Calculated properties

## stishovite (SiO2) in P42/mnm, at 8 GPa
HSE06@PBE results
theoretical VBM–CBM gap: 7.9 eV
observed: SiO2 (P42/mnm) at ambient pressure: optical gap 8.75 eV (single crystal, 290 K, optical absorption threshold)

## Al1 As1 Ba1 F2 O3 in No. 190
HSE06@PBE results
theoretical VBM–CBM gap: 3.5 eV

## Sn3Ge in P-4m2, -2.4% biaxial strain in the (001) plane, other dimensions held
PBE results
theoretical VBM–CBM gap: 0.0 eV

## ordered Mg0.5Cd0.25Zn0.25O in No. 156, +1% biaxial strain in the (11-20) plane
HSE06@PBE results
theoretical VBM–CBM gap: 2.4 eV

## cubic Ba2BiTaO6 in No. 225, +0.75% uniaxial strain along [001]
PBE results
theoretical VBM–CBM gap: 2.7 eV
observed: Ba2BiTaO6 (R-3): band gap 3.2 eV (film, 40 nm, optical absorption)

## wurtzite GaSb
HSE06 results
theoretical VBM–CBM gap: 0.3 eV
observed: GaSb (P63mc): band gap 0.84 eV (nanostructure, monochromated valence EELS onset)

## Mo1 Ta1 Te4 in No. 187, +2.4% biaxial strain in the (0001) plane, other dimensions held
rev-vdW-DF2 results
theoretical VBM–CBM gap: 0.0 eV

## Ca4 O1 P1 Sb1 in No. 63, Amm2 order with 78% unlike pairs
HSE06@PBE results
theoretical VBM–CBM gap: 1.9 eV